Calculated properties

Within PBE+D3, the (100) surface of AgCuAs2S2 (Pmn21) (5.8 Å film) is found to have a theoretical band gap of 1.1 eV.
the Cd2MgSeTe2 (11-20) surface (P3m1) (6.8 Å thick) was studied in HSE06@PBE, where its theoretical band gap equals 2.3 eV.
Measurements on bulk PbS0.5Se0.5 (alloy, Fm-3m) find a band gap of 0.33 eV (300 K). Within GGA-PBEsol, the (11-20) surface of Pb2SSe (P3m1) (5.0 Å film) is found to have a theoretical band gap of 1.7 eV.
Within LDA, the Fe2Co5 (100) surface (C2/m) (7.9 Å thick) is found to have a theoretical band gap of 0.0 eV.
Within r²SCAN, the Li2FCl (11-20) surface (P3m1) (14.2 Å thick) is found to have a theoretical band gap of 6.2 eV.
Within SCAN, barium monosilicide (Cmcm) is found to have a theoretical band gap of 0.0 eV.
AlBN2 (Pmc21) was studied in PBE+D2, where its theoretical band gap equals 4.2 eV.
Within HSE06@PBE, LiH2OCl (Cmcm) is found to have a theoretical band gap of 7.1 eV.